vdW-DF2 run on Th2Se5 (Pbcn) finished: mean atomic volume = 27.3 A^3/atom; vs expt.: volume 24.07 Å³/atom (diffraction)